DFT results

intermetallic OsGa2 (Fddd, orthorhombic) / HSE06 hybrid DFT / calculated E_g^dir 1.58 eV / calculated band gap in the presence of spin-orbit coupling 1.22 eV
gallium arsenate (Cmcm, orthorhombic) / HSE06 hybrid DFT / calculated E_g^dir 4.18 eV
Y2Te3 (C2/m) / HSE06 hybrid DFT / calculated E_g^dir 1.98 eV / calculated band gap in the presence of spin-orbit coupling 1.13 eV
TiTcO4 (titanium technetium oxide) (P-42_1m, tetragonal) / HSE06 hybrid DFT / calculated E_g^dir 2.28 eV
AlCaLaN4Si (P2_1, monoclinic) / HSE06 hybrid DFT / calculated E_g^dir 4.38 eV / calculated band gap in the presence of spin-orbit coupling 4.27 eV / volumetric mass density 4.43 g/cm3 / energy relative to competing phases 49 meV/atom
As4Li3O12 (P-1, triclinic) / HSE06 hybrid DFT / calculated E_g^dir 2.04 eV / calculated band gap in the presence of spin-orbit coupling 1.96 eV
Al3STe2 (Cm, monoclinic) / HSEsol / calculated E_g^dir 2.03 eV / calculated band gap in the presence of spin-orbit coupling 1.92 eV / volumetric mass density 3.60 g/cm3 / energy relative to competing phases 28 meV/atom
lithium molybdate (R-3, rhombohedral) / HSE06 hybrid DFT / calculated E_g^dir 6.18 eV / calculated band gap in the presence of spin-orbit coupling 6.12 eV / volumetric mass density 3.04 g/cm3 / energy relative to competing phases -78 meV/atom [measured: density = 3.03 g/cm³ (single crystal)]
NaPtSc6I12 (sodium platinum scandium iodide) (R-3, rhombohedral) / HSE06 hybrid DFT / calculated E_g^dir 0.67 eV
B2C2Ca (I4/mcm, tetragonal) / HSE06 hybrid DFT / calculated E_g^dir 1.65 eV / volumetric mass density 2.70 g/cm3 / energy relative to competing phases -61 meV/atom
HfZr3O8 (hafnium zirconium oxide) (P-42m, tetragonal) / HSE06 hybrid DFT / calculated E_g^dir 5.90 eV
CdCu2S3SiTe (Cm, monoclinic) / HSE06 hybrid DFT / calculated E_g^dir 1.84 eV / calculated band gap in the presence of spin-orbit coupling 1.72 eV / volumetric mass density 4.76 g/cm3 / energy relative to competing phases 47 meV/atom
K3MoO5 (potassium molybdenum oxide) (I4/mcm, tetragonal) / r2SCAN+U / calculated E_g^dir 1.78 eV
AsLaO3 (P2_1/m, monoclinic) / HSE06 hybrid DFT / calculated E_g^dir 3.96 eV
SSe3Zn4 (P-43m, cubic) / HSE06 hybrid DFT / calculated E_g^dir 2.50 eV / volumetric mass density 4.93 g/cm3 / energy relative to competing phases 8 meV/atom
Ru3IrGaGe3 (ruthenium iridium gallium germanide) (R3, rhombohedral) / r2SCAN meta-GGA / calculated E_g^dir 0.19 eV
Pb2Ta2O7 (C2) / HSE06 hybrid DFT / calculated E_g^dir 3.97 eV
YbCl2 (P-3m1) / HSE06+D3 / calculated E_g^dir 3.24 eV / calculated band gap in the presence of spin-orbit coupling 2.60 eV / volumetric mass density 4.98 g/cm3 / energy relative to competing phases 56 meV/atom [measured: YbCl2 (Pbca): density = 5.27 g/cm³]
AgHfF6 (silver hafnium fluoride) (C2/m, monoclinic) / HSE06 hybrid DFT / calculated E_g^dir 2.90 eV / calculated band gap in the presence of spin-orbit coupling 2.86 eV
TlInO2 (thallium indium oxide) (R32, rhombohedral) / HSE06 hybrid DFT / calculated E_g^dir 2.87 eV / calculated band gap in the presence of spin-orbit coupling 2.65 eV
Pd2GaAlGe4Ir4Te6 (P21) / HSE06 hybrid DFT / calculated E_g^dir 0.97 eV
Os5As4S6 (P21/c) / HSE06 hybrid DFT / calculated E_g^dir 0.96 eV / calculated band gap in the presence of spin-orbit coupling 0.78 eV
Ba2O6TeZn (Fm-3m, cubic) / HSE06 hybrid DFT / calculated E_g^dir 2.71 eV / calculated band gap in the presence of spin-orbit coupling 2.71 eV [measured: Ba2O6TeZn (12-layer polytype, R-3m): band gap = 3.52 eV (powder, UV-visible absorption)]
Fe3H2O12Si4 (P1, triclinic) / r2SCAN+U+rVV10 / calculated E_g^dir 3.03 eV